GaB3N2As2 (Pmm2, orthorhombic) was studied in HSEsol, where its theoretical smallest direct gap equals 1.826 eV.

Within RPBE, SnHfSiO6 (P222_1, orthorhombic) (ordered, space group P2221, 100% unlike pairs) (remark: doubtful: it includes the strain energy of another functional's geometry) is found to have a ΔE vs. P2 order of 0.951 meV per atom.

Within PET-MAD-S 1.6 (machine-learned potential), CuO (P42/mmc) (+1% uniaxial strain along [110]) is found to have an E_strained − E_unstrained of 0.041 meV per atom and an applied uniaxial stress (σ > 0 for tension) of 0.093 GPa.

Within PBE+D3(BJ), ReSTe (R3m, rhombohedral) (6 GPa) is found to have a volume change of -7.507 %.

Within DFT-PBEsol, CrVCN (P4/mmm, tetragonal) is found to have a mean atomic volume of 8.4 Å^3/atom.

Within rigid-ion Morse (force field), ordered Sn0.75Ge0.25O2 (I-42m, tetragonal) (+2.4% equibiaxial strain in (001)) is found to have a mean atomic volume of 11.6 Å^3/atom.

Within DFT (r2SCAN), MnFe7 (Cmmm, orthorhombic) (remark: doubtful: it includes the strain energy of another functional's geometry) is found to have an E_f of 0.11 eV per atom.

Within r²SCAN+D3(BJ), ordered Mg0.5Zn0.5O (P4/mmm, tetragonal) (-0.8% [110] uniaxial strain) is found to have a theoretical smallest direct gap of 3.372 eV. Experimentally, Mg0.5Zn0.5O (alloy, P63mc) has a band gap of 4.5 eV (film).

InGaTe3 (R32, rhombohedral) was studied in r²SCAN+D3(BJ)-ATM, where its mean atomic volume equals 29.9 Å^3/atom.

GaAl5P6 (Cm, monoclinic) (-1.6% [010] uniaxial strain) was studied in DFT-PBEsol, where its electron band mass equals 0.33 m_e.

Within DFT-PBEsol, InAlSb2 (P3m1) (-1% biaxial strain in the (0001) plane) is found to have a theoretical smallest direct gap of 0.430 eV.

Within DFT (r2SCAN), LiPb2O6I (Fm-3m, cubic) is found to have an electron band mass of 0.85 m_e.

Within GLLB-SC, BiBr3 (P6322) (-4.5% biaxial strain in the (0001) plane, other dimensions held) is found to have a directional harmonic mean hole mass ⟨1/mh*⟩⁻¹ of 1.843 m_e.

LaCrO3 (Pnma) was studied in DFT-PBE (remark: not the ground state), where its E_f equals -2.76 eV per atom. In the lab, it shows a formation enthalpy of -3.184 eV/atom (298.15 K, from solid-state cell emf measured at 875-1175 K).

CsMnSb (P4/nmm, tetragonal) was studied in DFT-PBEsol, where its ΘD (elastic) equals 159.3 K.

V2SiN2S2 (P-6m2, hexagonal) was studied in MACE-MPA-0 (machine-learned potential), where its mean atomic volume equals 11.7 Å^3/atom.